Calculated properties

- β-GaS [P6₃/mmc], 2D sheet, number of layers: 3: HSE06@PBE computed band gap 2.54 eV [experimental value: GaS (beta-GaS, hexagonal layered, P63/mmc): band gap 2.44 eV (few layers, 10.3 nm, spectroscopic imaging ellipsometry)]
- BiSb₃Se₄Te₂ [Pm], 2D sheet, number of layers: 2: SCAN computed band gap 0.68 eV